compound	space group	theory	remark	calculated band gap [eV]	experimental value
CdHf(BO3)2	R-3, No. 148	an optimally tuned hybrid with spin-orbit coupling	-	6.96	-
LaMoO4	P2_1/c, No. 14	DD-r²SCANH with spin-orbit coupling	-	1.76	-
Cd2SiO4 (cadmium orthosilicate)	R-3, No. 148	HSE06	-	3.40	-
Ba3(UO2)2(As2O7)(AsO4)2	C2/c	HSE06	-	4.54	-
C2SO4F4	P2_1/c, No. 14	DD-RSH-CAM	-	11.14	-
Ba8Sr8Ti15SnO48	I4mm, No. 107	r²SCANh	-	3.16	-
NdCuOTe	P4/nmm, No. 129	HSE06	4f levels left out	2.23	band gap = 2.26 eV (293 K, optical absorption edge)
CuHgAuSnTe3S	Cm	HSE06	-	0.40	-
Ga24RuB7N32	P1, No. 1	HSE06	-	2.42	-
Na3AlTe3	P2_1/c, No. 14	HSE06	-	2.87	-
YCoB5O10	P21/c	r²SCAN+U	-	3.93	-
Sn2(PO4)Cl	Ama2	HSE06	-	3.52	-